DFT results

Formula & Symmetry & System & experiment & Functional & Average volume per atom [Å³/atom] \\
\hline
Zr4MnFe3 & P4/mmm & - & - & MACE-MPA-0 (machine-learned potential) & 16 \\
CaPtSi & P4/nmm & - & - & SG4 & 20 \\
aluminum & Cmcm & - & Al (Fm-3m): volume 16.60 Å³/atom (diffraction) & PET-MAD-S 1.6 (machine-learned potential) & 17 \\
ZrNi2Ge2 & I4/mmm & - & - & SevenNet-l3i5 (machine-learned potential) & 15 \\
SnS2 & I-42d & - & - & DFT (PBEsol) & 27 \\
BaSrMgZnN & Pmmm & 3 + 3 superlattice & - & DFT (r2SCAN) & 26 \\
V2CoIrNi2Si6 & Pm & 1 + 1 superlattice & - & r2SCAN+rVV10 & 14 \\
SrAlBi2 & P4/mmm & - & - & PET-MAD-S 1.6 (machine-learned potential) & 29 \\
RhLiZnGa & P-1 & 2 + 2 superlattice & - & DFT (PBEsol) & 14 \\
Cr3Sn & P63/mmc & - & - & DFT (r2SCAN) & 14 \\
SnPbMg2Se2Te2 & P3m1 & 2 + 2 superlattice & - & hybrid DFT (HSE06) & 32 \\
TiCo & Pm-3m & - & - & DFT (PBEsol) & 13 \\